Calculated properties

At the HSE06 level, CdAs2O6 (cadmium metaarsenate) [P-31m] (keeping the MgAs2O6 lattice) shows a theoretical smallest direct gap of 5.378 eV.
According to MACE-MPA-0 (machine-learned potential), Cr3N2 [R-3m] (-2.4% uniaxial strain along [1-100], other dimensions held) (remark: without LO-TO splitting) has a top optical phonon of 483 cm⁻¹.
In the lab, RhV (P4/mmm) shows a volume of 13.58 Å³/atom (diffraction). According to LDA, RhV [Pmma] has a volume of 12.9 Å³ per atom.
According to GFN1-xTB (tight binding), ordered Sn0.25Si0.375Ge0.375 [Pm] (ε = +2% along [001], all other strain components zero) (remark: without LO-TO splitting) has a top optical phonon of 354 cm⁻¹.
At the r2SCAN level, TlPdPt [C2/m] shows a density of states within about 0.2 eV of the Fermi level of 0.309 states/eV per atom.
At the PET-OMat-S+D3(BJ) (machine-learned potential) level, ordered GaSe0.5S0.5 [C2/m] shows an energy of formation of -0.63 eV per atom.
According to r2SCAN, LuSbO4 [I41/a] has an energy of formation of -2.55 eV per atom.
At the HSE06 level, Pt2PdSb2 [R-3m] (ε = +2% along [1-100], all other strain components zero) shows a density of states within about 0.2 eV of the Fermi level of 0.324 states/eV per atom, an energy relative to the unstrained cell of 4.004 meV/atom and a uniaxial stress, positive in tension of 3.287 GPa.
According to PBEsol, Hf2CGe [R3m] has a lowest optical phonon at the zone centre (negative if imaginary) of 101.4 cm⁻¹, a resistivity from phonons at 300 K (in the basal plane) of 17.94 μΩ cm, a resistivity from phonons at 300 K (along c) of 30.13 μΩ cm, an electron-phonon coupling constant λ of 0.460 and an electrons' mean free path at 300 K of 6.260 nm.
According to HISS, Al7CdLa2 [P4mm] (remark: without LO-TO splitting) has a top optical phonon of 400 cm⁻¹.
According to PBEsol+U, ZnB2O4 (zinc metaborate) [C2/c] (remark: without LO-TO splitting) has a top optical phonon of 1125 cm⁻¹.
According to rMS-RPBEl, LaCr2Si2C [P4/mmm] (-0.5% uniaxial strain along [001]) has a density of states within about 0.2 eV of the Fermi level of 0.548 states/eV per atom, an energy relative to the unstrained cell of 0.302 meV/atom and a uniaxial stress, positive in tension of -1.392 GPa.
At the r2SCAN+rVV10 level, TiTaCN [R3m] shows a volume of 10.3 Å³ per atom.
At the r2SCAN+rVV10 level, Ti2GaB6 [R-3m] shows a volume of 8.7 Å³ per atom.
According to PBEsol, Zn2HgSe3 [Imm2] has an energy of formation of -0.51 eV per atom.
According to r2SCAN, Al4Zn2PdNiEu2 [Amm2] has a density of states within about 0.4 eV of the Fermi level of 1.532 states/eV per atom, a spin polarisation near the Fermi level of 65.21 %, a shear modulus (Hill average) of 33.98 GPa, a Young's modulus (Hill average) of 88.94 GPa, a highest zone-centre vibration of the computed cell of 322.7 cm⁻¹ and a largest spin moment on one atom of 6.779 μB.